PBEsol+D3(BJ) predicts that the (100) surface of Ga5P2Sb3 (space group Imm2) (6.2 Å film) has a calculated smallest direct gap of 0.380 eV. Experiment gives GaP0.40Sb0.60 (alloy, zinc blende, F-43m) a band gap of 1.04 eV (film, 300 K, spectroscopic ellipsometry).
GAM predicts that monoclinic InGa$_3$AlSb$_5$(010) (space group Cm, monoclinic) (6.6 Å film) has a calculated smallest direct gap of 0.482 eV.
r²SCAN gives the (11-20) surface of BaPbF6 (space group R-3) (3.7 Å film) a calculated smallest direct gap of 4.341 eV.
TASK predicts that a two-dimensional (2D) nanosheet of monoclinic W$_2$S$_3$Te (space group P2/m, monoclinic) (2 layers) has a calculated smallest direct gap of 1.767 eV.
HSE06 predicts that LiAlO2 (space group I41/amd) has a calculated smallest direct gap of 8.354 eV.
HSE06 gives the (110) surface of AgAlO2 (space group I-42d) (8.7 Å film) a calculated smallest direct gap of 2.657 eV.
GLLB-SC gives Cd2SnBr6 (space group C2/m) a calculated smallest direct gap of 3.910 eV.
HSE06@PBE predicts that a sheet of InGaSe2 (space group P3m1) (2 layers) has a calculated smallest direct gap of 1.762 eV.
r2SCAN+rVV10 predicts that orthorhombic BiGaO$_3$(010) (space group Pmc2$_1$, orthorhombic) (11.8 Å film) has a calculated smallest direct gap of 2.288 eV.
HISS predicts that monoclinic Hf$_2$Zr$_2$SnS$_{10}$ (space group C2/m, monoclinic) has a calculated smallest direct gap of 2.372 eV and a hole mass (harmonic mean over directions) of 0.821 m_e.
HISS+SOC predicts that orthorhombic In$_2$GaAl$_2$As$_5$(010) (space group Imm2, orthorhombic) (6.2 Å film) has a calculated smallest direct gap of 1.434 eV.
HSE12 gives a sheet of Ti2PdS6 (space group P-1) (2 layers) a calculated smallest direct gap of 1.632 eV.
HSE12 predicts that rhombohedral Cs$_4$RbCuSb$_2$ (space group R-3m, rhombohedral) has a calculated smallest direct gap of 1.786 eV.
HSE12s predicts that ZrSeHI (space group R3m) has a calculated smallest direct gap of 2.649 eV.
vdW-DF-C09 predicts that orthorhombic LaCuO$_3$(010) (space group Pbcm, orthorhombic) (12.6 Å film) has a calculated smallest direct gap of 0.772 eV.
HSE06 gives B-Ta$_2$O$_5$(001) (space group C2/c, monoclinic) (8.0 Å film) a calculated smallest direct gap of 4.565 eV. When bulk Ta2O5 (Amm2) is measured, the band gap is 4.0 eV (powder, diffuse reflectance).
HSE06 predicts that tetragonal Ga$_5$As$_4$Sb(100) (space group I-4, tetragonal) (18.2 Å film) has a calculated smallest direct gap of 1.590 eV.
HSE06 gives the (010) surface of Mg2Cd2STe3 (space group Cm) (8.9 Å film) a calculated smallest direct gap of 2.774 eV.
HISS predicts that monoclinic Hf$_2$TiS$_5$Se (space group Cm, monoclinic) has a calculated smallest direct gap of 1.643 eV and a hole mass (harmonic mean over directions) of 0.327 m_e.
HSE06 gives monoclinic Sr$_2$TaN$_3$(001) (space group C2/c, monoclinic) (6.2 Å film) a calculated smallest direct gap of 2.338 eV.
r²SCAN predicts that the (100) surface of AcHO2 (space group P21) (8.5 Å film) has a calculated smallest direct gap of 3.792 eV.
GW (G0W0 from r2SCAN) predicts that the (010) surface of Cd4HgS3Se2 (space group Imm2) (10.5 Å film) has a calculated smallest direct gap of 2.502 eV.
MVS gives InGa3Al2N6 (space group P31m) a calculated smallest direct gap of 2.941 eV.
LDA gives rhombohedral KBiSTe(11-20) (space group R3m, rhombohedral) (6.4 Å film) a calculated smallest direct gap of 0.939 eV.